DFT results

## Hf2ZrPb3O9 [Cmmm]
HSE06 results
computed band gap Eg: 3.50 eV

## MoNb3S7Se [P3m1]
PBE+D3(BJ) results
remark: doubtful
density of states N(E) averaged over approximately EF ± 0.4 eV: 0.521 states/eV per atom

## calcite CaCO3 [R-3c]
WC results
cell volume per atom: 12.2 Å³/atom
experiment: volume 12.22 Å³/atom (diffraction)

## SiGe5C2 [P3m1]
r2SCAN+rVV10 results
cell volume per atom: 18.1 Å³/atom

## tetragonal HfO2, -1.6% uniaxial strain along [100]
r2SCAN results
softest optical mode frequency at q = 0 (negative if unstable): -51.53 cm-1
relative permittivity εr (electronic contribution, averaged over directions): 4.726
zero-frequency electronic refractive index (directional average): 2.174
experiment: unstrained HfO2 (phase not stated): electronic permittivity 4 (from refractive index squared), refractive index 2.08 (at 600 nm, 298 K)

## AlGa2ScO6 [R3], -0.5% uniaxial strain along [11-20]
PBE results
computed band gap Eg: 3.84 eV

## rock-salt HfN [Fm-3m], on the lattice of HfC
vdW-DF-cx results
remark: without LO-TO splitting
highest optical phonon frequency at Γ: 442 cm-1

## monoclinic NaOH [P21/m], +2.25% biaxial strain in the (010) plane, other dimensions held
r2SCAN results
remark: doubtful
mh* (harmonic average over directions): 1.476 m_e

## Mn3ZrBa4O12 [R-3m]
r2SCAN results
total magnetic moment per atom: 0.15 Bohr magnetons per atom

## fluorite-type SnO2 [Fm-3m]
PBE results
remark: doubtful: the gap is so narrow that the bands may be crossed or inverted
computed direct band gap: 1.480 eV
experiment: SnO2 (P42/mnm): band gap 3.7 eV (n-type)

## Ga7AlP8 [P-4m2], -2.4% biaxial strain in the (001) plane
GFN1-xTB (tight binding) results
cell volume per atom: 21.8 Å³/atom

## ordered GeS0.5Se1.5 [C2], +1% biaxial strain in the (100) plane
PBE results
E(ε) − E(0): 0.172 meV/atom
mean in-plane stress (negative in compression): 0.147 GPa